Q: What does r2SCAN+rVV10 give for Ti₂Cu₅I₁₃ (P1)?
A: The mean atomic volume is 31.3 Å³ per atom.

Task: estimate the r²SCAN result for Sr2AcOsO6 (P21/c).
Answer: maximum magnetic moment on an individual atom 1.41 Bohr magnetons, saturation magnetic polarisation J_s 0.00 T and FM stabilisation energy against the most favourable competing order -21 meV per magnetic atom

Q: What does HSE give for CrVO4-type TiPO₄?
A: The calculated smallest direct gap is 3.32 eV and the density ρ is 3.50 g/cm^3.

Task: estimate the r2SCAN+rVV10 result for Bi₄Ni₂Mg (Cmcm).
Answer: net spin moment 0.00 Bohr magnetons per atom

Task: estimate the r²SCAN result for xenotime YPO₄ (I4₁/amd).
Answer: mean atomic volume 12.0 Å³ per atom
When it is measured, the volume is 11.87 Å³/atom (diffraction).

Q: What does r2SCANh give for TiHgO₃ (R-3c)?
A: The formation energy is -2.10 eV per atom.

Task: estimate the r²SCAN result for RuBaO₂N (Imma).
Answer: transport spin polarization for the optimal current direction 0.0 %, max. AM spin splitting 0.00 eV and mean altermagnetic band splitting 0.000 eV

Task: estimate the r2SCAN+D4 result for CH₉P₂O₂N (P1).
Answer: net spin moment 0.00 Bohr magnetons per atom

Q: What does HSE give for Ba₅S₃H₂F₁₀ (P1)?
A: The calculated smallest direct gap is 2.98 eV.

Q: What does r²SCAN give for Gd₄KN₄F (I4/m)?
A: The mean atomic volume is 16.2 Å³ per atom.

Q: What does r2SCAN+rVV10 give for In₂FeCdCl₄ (I-4)?
A: The formation energy is -0.81 eV per atom.

Task: estimate the r²SCAN result for Pd₄La₃Ge₄ (Immm).
Answer: mean atomic volume 21.4 Å³ per atom

Q: What does HSE give for MoNa₃Cl₆ (P6₃/mcm)?
A: The calculated smallest direct gap is 3.81 eV.

Q: What does r2SCAN+rVV10 give for TiYSi (P4/nmm)?
A: The formation energy is -0.75 eV per atom.

Q: What does r²SCAN give for LiBC (P63/mmc)?
A: The G is 140 GPa and the modulus of elasticity is 324 GPa.

Q: What does r²SCAN give for BaNi3Ge3 (Pm-3n)?
A: The formation energy is -0.26 eV per atom.

Task: estimate the LDA result for NbSe₂ (P6₃/mmc).
Answer: net spin moment 0.00 Bohr magnetons per atom

Q: What does r2SCAN+rVV10 give for CsNaSn2Se5 (C2)?
A: The formation energy is -0.81 eV per atom.

Task: estimate the r2SCAN+U result for MoMnNiO₆ (P312).
Answer: formation energy -1.69 eV per atom

Task: estimate the r²SCAN result for BaAlBO4 (F-43m).
Answer: formation energy -3.06 eV per atom

Q: What does r²SCAN give for FeMnNa₂O₄ (P2/c) (remark: the magnetic order is undecided)?
A: The net spin moment is 0.00 Bohr magnetons per atom.

Task: estimate the GGA-PBE result for Te (Immm).
Answer: density ρ 6.35 g/cm^3, decomposition energy (negative if stable) 85 meV/atom, atomisation energy per atom 2.33 eV per atom and DOS at E_F 0.43 per eV per atom
In the lab, Te (P3121) shows a cohesive energy of 197 kJ/mol (atomisation energy). In the lab, Te (hcp) shows a density of 6240 kg/m³, or 6.24 g/cm³.

Q: What does HSE give for ZnAgBa₃P₃ (P2₁/m)?
A: The calculated E_gap is 1.13 eV.

Task: estimate the r²SCAN result for TaAc₂LiO₆ (P2₁/m).
Answer: net spin moment 0.00 Bohr magnetons per atom